First-principles data

According to PBEsol, harmonic, La2O2(C4O4) (space group C2/m) has a lowest zone-centre optic phonon wavenumber calculated with PBEsol (negative when imaginary) of 59 cm-1, a PBEsol wavenumber of the highest mode at q = 0 with no LO-TO correction of 1811 cm-1, a lowest phonon frequency at cell-doubling q-points (PBEsol, negative if imaginary) of 25 cm-1, a largest imaginary phonon frequency from PBEsol (shown as negative, 0 if none) of 0 cm-1, a maximum phonon frequency (PBEsol) of 1816 cm-1 and a centroid of the PBEsol phonon density of states of 535 cm-1.
According to hybrid DFT (HSE06), SbTe3Tl3 (space group R3m) has a computed smallest direct gap of 0.85 eV.
At the PBE with independent particles and HSE06's gap, where absorption reaches 1 per μm level, KTe (space group P6_3/mmc) (gap: HSE06, wavelength: 589, thickness: 500) shows a photon energy at which the absorption coefficient reaches 1 μm⁻¹ of 1.46 eV.
According to DFT (r2SCAN), As2Mn3 (space group P-3m1) has a formation enthalpy of -0.4 eV/atom.
According to r2SCAN+rVV10, C49 HfSi2 (space group Cmcm) has an average volume per atom of 16 A^3/atom. In the lab, it shows a volume of 16.23 Å³/atom (diffraction).
At the DFT (PBEsol) level, RaGaAl (space group P-6m2) shows an average volume per atom of 30 A^3/atom.
According to DFT (r2SCAN), AsSe3Sn4 (space group R-3m) has a formation enthalpy of -0.3 eV/atom.
According to hybrid DFT (HSE06), LuAcS3 (space group Pnma) has a computed band-gap energy of 1.5 eV.
At the DFT (r2SCAN) level, Ba2LaNbO6 (space group P2_1/c) shows a formation enthalpy of -3.3 eV/atom.
At the r2SCAN+rVV10 level, LiYSe2 (space group P3m1) shows a total magnetic moment per atom of 0.0 μB/atom.
According to r2SCAN, of the electrons alone, at long wavelengths, Ca3P2 (space group P-3m1) has an index of refraction (n) of 2.540 and a birefringence of 0.074.
According to DFT (r2SCAN), AgBr6InMg (space group R3) has a hole effective mass in the heaviest direction of 7.98 m_e, an energy separation to the next band at the valence band maximum of 0.18 eV, a minimum interband spacing to the next-higher band over near-edge electron states of 2.11 eV, a minimum splitting between the top two valence bands near the VBM of 0.00 eV and an avg. in-plane mh* from r2SCAN of 6.32 m_e.
According to HSE06, of the electrons alone, at long wavelengths, AsKO2 (space group Ama2) has a birefringence of 0.157 and an index of refraction (n) of 1.692.
According to DFT (r2SCAN), O5TeW (space group Pmm2) has a formation enthalpy of -1.7 eV/atom.
According to DFT (r2SCAN), CdGe2O6Zn (space group Pbca) has a m*_DOS,e of 0.29 m_e, an electron effective mass in the lightest direction of 0.29 m_e, a m*e along the heaviest axis of 0.31 m_e, a CB to CB+1 separation ΔE at the CBM k-point of 0.90 eV, a hole DOS mass of 5.50 m_e and an effective hole mass mh* along the direction of smallest mass of 1.88 m_e.
At the DFT (r2SCAN) level, LaOPZn (space group R-3m) shows a total magnetic moment per atom of 0.0 μB/atom.
At the DFT (PBEsol) level, CSbZr2 (space group P6_3/mmc) shows an average volume per atom of 17 A^3/atom.
According to phonons alone in r2SCAN, at 300 K, CrB-type CaSi (space group Cmcm) has an electron mean free path λ at 300 K (r2SCAN) of 9.4 nm.
According to Boltzmann equation in r2SCAN+rVV10, with Cd's mass set to 24.3, CdCl6O4Tb4 (space group P-3m1) (temperature: 300, mass of: Cd, mass: 24.3) has an orientation-averaged phonon thermal conductivity at 300 K from the Boltzmann transport equation using r²SCAN and a modified mass for one element of 9.64 W m⁻¹ K⁻¹, a maximum directional κL at 300 K from the r2SCAN phonon Boltzmann transport equation with one element's mass modified of 14.17 W m⁻¹ K⁻¹, a κ_lat along the lowest-conductivity axis (T = 300 K, BTE, r²SCAN, mass of one atomic species changed) of 0.57 W m⁻¹ K⁻¹, a r2SCAN-BTE phonon thermal conductivity anisotropy factor (highest/lowest direction) at 300 K after changing the atomic mass of one element of 24.86, an isotopically pure average lattice thermal conductivity at 300 K (r2SCAN, BTE, one element's mass changed) of 9.75 W m⁻¹ K⁻¹ and an average phonon linewidth-to-frequency ratio at 300 K from the r2SCAN Boltzmann transport equation with the mass of one element modified of 1.4 %.
According to DFT (r2SCAN), CuSbTe (space group Cmcm) has a width of the spectral range with hyperbolic behavior of 1.39 eV, a chroma of 3, a CIELAB L* of 79, a CIE a* of -3, a b* of -1 and a minimum plasma energy over polarizations of 1.82 eV.
At the DFT (PBEsol) level, As2Ru2Yb (space group I4/mmm) shows a resistivity of a square wire of width 8 nm at 300 K of 23.8 μΩ cm.
According to DFT (r2SCAN), KPSr (space group Pnma) has a zero-frequency permittivity ε(0) used in polaron modelling of 11.2.
At the PBEsol with the coupling to phonons level, ErNb4C5 (space group R-3m) shows a Sommerfeld constant γ of 13.22 mJ/(mol K²).
According to hybrid DFT (HSE06), TaNb2N5 (space group Cmcm) has a computed smallest direct gap of 2.05 eV.
According to r2SCAN+U, averaged at 300 K, rhombohedral FeLaO3 (space group R-3c) has a mean hole effective mass mh* of 1.09 m_e.
According to r2SCAN+rVV10, BrIXe (space group P2_1/c) has a formation enthalpy of -0.1 eV/atom.
According to hybrid DFT (HSE06), AuRbS (space group Cmcm) has a computed smallest direct gap of 3.10 eV, a D_calc of 5.48 g/cm^3 and an energy above the convex hull of competing phases of -28 meV per atom.
According to the Bethe-Salpeter equation (on r2SCAN's bands), H3ORb3 (space group P2/m) has a lowest singlet exciton binding energy from the Bethe–Salpeter equation of 1.126 eV, a splitting between the lowest singlet and the lowest bright exciton of 0.000 meV, an energy of the first non-dark singlet exciton relative to the lowest singlet of 0.000 meV, a total oscillator strength density of the lowest-lying bright exciton of 1.37 per nm³, an oscillator strength f of the lowest-energy bright exciton, maximized over light polarization of 4.1 per nm³ and a singlet–triplet energy gap ΔEST of 491.8 meV.
At the DFT (r2SCAN) level, SrTlPb (space group P63/mmc) shows a D_calc of 8.42 g/cm^3, an energy above the convex hull of competing phases of 83 meV per atom, an E_coh per atom of 2.64 eV/atom and a density of states at the Fermi level of 0.55 per eV per atom.
At the DFT (r2SCAN) level, B2BeC2 (space group Pmmn) shows a formation enthalpy of -0.1 eV/atom.
At the hybrid DFT (HSE06) level, Cs3H3Pd (space group P4/mmm) shows a computed smallest direct gap of 2.00 eV.
According to phonons alone in r2SCAN, at 300 K, AlGaHfZn (space group Pmmm) has an electron mean free path λ at 300 K (r2SCAN) of 20.7 nm.